r²SCAN run on NaGeH3 (R3m) finished: bulk modulus = 14 GPa
r2SCAN+rVV10 run on orthorhombic Na2NiBr4 (Cmmm) finished: volume = 26.6 Å³/atom
r2SCAN+rVV10 run on Cr3COF3 (Imm2) finished: volume = 10.6 Å³/atom
r2SCAN+rVV10 run on trigonal NiGa2S4 (nickel gallium sulfide) (P-3m1) finished: volume = 19.4 Å³/atom
r²SCAN run on EuIr6B4 (P6/mmm) finished: ΔEf = -0.44 eV atom⁻¹
r²SCAN run on BaSiO3 (P212121) finished: volume = 16.1 Å³/atom
PBE run on orthorhombic Cs2SiP2 (Ibam) finished: volume = 34.3 Å³/atom [lab value: volume 32.66 Å³/atom (diffraction)]
HSE06 run on HfSnCl6 (R-3) finished: calculated smallest valence-to-conduction band separation at the same k-point = 3.65 eV
r²SCAN run on orthorhombic KInSn2 (P212121) finished: volume = 32.0 Å³/atom
r2SCAN+D4 run on epsilon-bismuth oxide (Pccn) finished: net magnetization = 0.00 μ_B/atom
r2SCAN+rVV10 run on ZnAl2Te4 (Pc) finished: volume = 30.5 Å³/atom
r²SCAN run on monoclinic YbOsIrB2 (C2/c) finished: volume = 14.5 Å³/atom
r2SCAN+U run on MnO2 (R-3m), element: Li finished: mean binding energy of lithium atoms occupying interstitial voids = 3.30 eV atom⁻¹, V_avg for Li intercalation = 3.30 V, volumetric swelling on lithium uptake = 11.8 %, E_hull of the Li-filled phase (that phase excluded from the hull) = 15 meV atom⁻¹, average Li intercalation voltage = 3.30 V
r²SCAN run on hexagonal ScNi3Rh3B3 (P63mc) finished: ΔEf = -0.48 eV atom⁻¹
r2SCAN+rVV10 run on triclinic MnPtO4 (P1) finished: largest local moment = 2.47 μ_B, μ_0M_s = 0.00 T, lowest energy among non-FM spin configurations, referenced to FM = -32 meV per magnetic atom
r²SCAN run on rhombohedral CsTaF6 (cesium hexafluorotantalate) (R-3) finished: crystal density = 4.90 g/cm³, crystal binding energy relative to isolated atoms = 5.28 eV atom⁻¹
r2SCAN+rVV10 run on orthorhombic AuW2S4Br (Pmc21) finished: ΔEf = -0.68 eV atom⁻¹
HSE06 run on orthorhombic Rb2BeTe2 (Ibam) finished: calculated smallest valence-to-conduction band separation at the same k-point = 3.30 eV
PBE run on CuGaCl4 (I-4) finished: crystal density = 2.63 g/cm³, decomposition energy (negative if stable) = -31 meV atom⁻¹, crystal binding energy relative to isolated atoms = 2.93 eV atom⁻¹
r²SCAN run on monoclinic Co4NiPt (P21/m) finished: volume = 11.6 Å³/atom
r²SCAN run on SrZnSn (P63/mmc) finished: calculated E_gap = 0.00 eV
r2SCAN+rVV10 run on tetragonal CaNi2P2 (I4/mmm) finished: ΔEf = -0.94 eV atom⁻¹
r2SCAN+rVV10 run on tetragonal BaAgTeF (P4/nmm) finished: shear modulus = 19 GPa, E = 49 GPa
vdW-DF-cx run on orthorhombic CuZnTaSe4 (I222) finished: net magnetization = 0.00 μ_B/atom